Computed values

compound	space group	system	theory	remark	result	experiment
Ba2N	R-3m	(11-20) surface, 10.1 Å film	DFT (PBEsol)	-	calculated energy band gap 0.00 eV	bulk Ba2N (R-3m): band gap = 0 eV (metallic, no gap)
Zr2NbC2N	P-3m1, No. 164	-	r2SCAN meta-GGA	-	lattice parameter a 3.256 angstrom; c 7.917 angstrom	-
TiNbW2Al12	I4/mmm, No. 139	neutral Nb(W) center, 32 atoms per supercell	r2SCAN meta-GGA	-	electronic DOS in a window of about ±0.4 eV centered on the Fermi energy 0.213 states/eV per atom	-
KO3Br	R3m, No. 160	(11-20)-oriented surface, slab thickness = 14.8 Å	r2SCAN meta-GGA	-	mean nearest-neighbour (NN) spacing 1.889 angstrom; film thickness (nucleus to nucleus) 13.81 angstrom; smallest interatomic separation 1.657 angstrom	-
alpha-quartz SiO2	P3121	(0001) surface, 5.5 Å film	DFT (PBE)	-	IP 8.29 eV	SiO2 (amorphous): ionisation energy = 9.4 eV
Rh3Al	P6_3/mmc, No. 194	(0001)-oriented surface, slab thickness = 6.5 Å	DFT (PBEsol)	-	work function Φ 4.92 eV	-
face-centered cubic aluminum	-	-	PET-OMat-S (machine-learned potential)	-	V/N 16.4 Å3/atom	volume = 16.41 Å³/atom (diffraction)
Li2PtGa	F-43m, No. 216	-	DFT (PBE)	-	electronic DOS in a window of about ±0.2 eV centered on the Fermi energy 0.339 states/eV per atom; mean magnitude of the group velocity on the Fermi surface 8.627 10⁵ m/s	-
L12 ScPd3	Pm-3m, No. 221	Si(Pd) center, 1-in-24 replacement	SevenNet-0 (machine-learned potential)	-	energy of substitution -0.01 eV	-
SnSi4C5	P3m1, No. 156	neutral Cu(i) center, 30-atom supercell, referenced to the pure elements	r2SCAN meta-GGA	doubtful: it includes the strain energy of another functional's geometry	defect formation enthalpy ΔHf 4.94 eV	-
AlBN2	P-4m2, No. 115	neutral V(N) center, 32 atoms per supercell	DFT (PBE)	-	total spin moment per cell 0.999 μB; largest single-site spin moment (m_max) 0.135 μB	-
FeNi3S4	-	freestanding sheet	DFT (PBE)	-	mean nearest-neighbour (NN) spacing 2.208 angstrom; vertical height h between the lowest and highest atoms 2.444 angstrom; lattice parameter a 5.253 angstrom; mean interatomic distance between iron and its 4 nearest neighbouring atoms 2.192 angstrom; mean interatomic distance between nickel and its 4 nearest neighbouring atoms 2.234 angstrom	-
InGa2AlSb4	Pmm2, No. 25	-	DFT (PBEsol)	-	lattice parameter a 4.399 angstrom; length of lattice vector b 8.798 angstrom; c 6.242 angstrom	-
Hf2S (dihafnium sulfide)	P6_3/mmc, No. 194	(10-10)-oriented surface, slab thickness = 11.7 Å	DFT (PBEsol)	-	electronic DOS in a window of about ±0.2 eV centered on the Fermi energy 0.750 states/eV per atom	-
hexagonal rubidium antimonide	P6_3/mmc, No. 194	(0001)-oriented surface, slab thickness = 11.1 Å	PW91	doubtful: it includes the strain energy of another functional's geometry	surface energy per unit area 0.22 J/m2	-
In2AlSb3	P3m1, No. 156	neutral V(Al) center, 24-atom supercell, referenced to the pure elements	DFT (PBEsol)	doubtful	defect formation enthalpy ΔHf 2.00 eV	-
SrIr2	I4_1/amd, No. 141	La(Sr) center, 12.5% La-doped, under -1% (001) epitaxial strain	DFT (PBEsol)	-	electronic DOS in a window of about ±0.4 eV centered on the Fermi energy 0.891 states/eV per atom	-
MoAsI	R3m, No. 160	freestanding sheet, 2-layer-thick film	PBE+D3(BJ)	doubtful	work function Φ 5.32 eV	-
Y2Sc3N5	Immm, No. 71	-	PET-MAD-S 1.6 (machine-learned potential)	-	softest optical mode frequency at q = 0 (negative if unstable) 139.8 cm⁻¹	-
In2SeS	P3m1, No. 156	freestanding sheet, 4-layer-thick film	PBE+D3(BJ)	-	cleaving energy 0.31 J/m2	-
W2S2SeTe	P3m1	Mo substituting for W (next to 3 S and 3 Te), 1 in 8	r2SCAN+D3(BJ)	-	lattice parameter a 3.287 angstrom; c 13.02 angstrom; mean distance between the dopant and its 6 nearest neighbours 2.557 angstrom; volume change per atom -0.029 %	-
rock-salt RbCl	Fm-3m	(001) surface, 10.0 Å film	HSE06@PBE	-	calculated minimum vertical band gap 5.992 eV	bulk RbCl (NaCl type, Fm-3m): band gap = 8.2 eV
Zr2CN	P4/mmm, No. 123	Hf(Zr) center (next to 6 C), 4.17% Hf substitution	DFT (PBE)	-	electronic DOS in a window of about ±0.4 eV centered on the Fermi energy 0.262 states/eV per atom	-
AuSn2	Fm-3m	(111) surface, 11.5 Å film	DFT-LDA	-	mean nearest-neighbour (NN) spacing 2.838 angstrom; film thickness (nucleus to nucleus) 9.405 angstrom; smallest interatomic separation 2.817 angstrom	-
ilmenite-type cobalt(II) titanate	-	(0001)-oriented surface, slab thickness = 4.7 Å	rigid-ion Morse (force field)	doubtful	surface energy per unit area 0.94 J/m2	-
CsRbO6Cl2	R3m, No. 160	Br(Cl) center (site 2 of 2), 1-in-6 replacement	DFT-LDA	-	calculated largest energy gap near the Fermi level 4.438 eV; calculated ε(lowest unoccupied) − ε(highest occupied) 4.438 eV	-
CaV2O6 (calcium metavanadate)	C2/m, No. 12	neutral Ca(i) center, 27-atom supercell, referenced to the pure elements	PW91	doubtful: it includes the strain energy of another functional's geometry	defect formation enthalpy ΔHf -3.86 eV	-
Cd5SeTe4	R3m	(010) surface, 9.3 Å film	DFT (PBE)	-	electron affinity 4.05 eV	-
double perovskite MgLa2TiO6	-	-	DFT (PBE)	-	calculated minimum vertical band gap 3.197 eV	-
Sc3AlInN5	Imm2, No. 44	-	PET-OMat-S (machine-learned potential)	-	V/N 11.3 Å3/atom	-
Cd2TeS	P4/mmm, No. 123	-	DFT (PBE)	doubtful: it includes the strain energy of another functional's geometry	mixing energy relative to CdTe and CdS in the Fm-3m structure 88.89 meV atom⁻¹	-
Mg4Se3Te	Cm, No. 8	(010)-oriented surface, slab thickness = 8.6 Å	DFT-LDA	doubtful: it includes the strain energy of another functional's geometry	surface energy per unit area 0.54 J/m2	-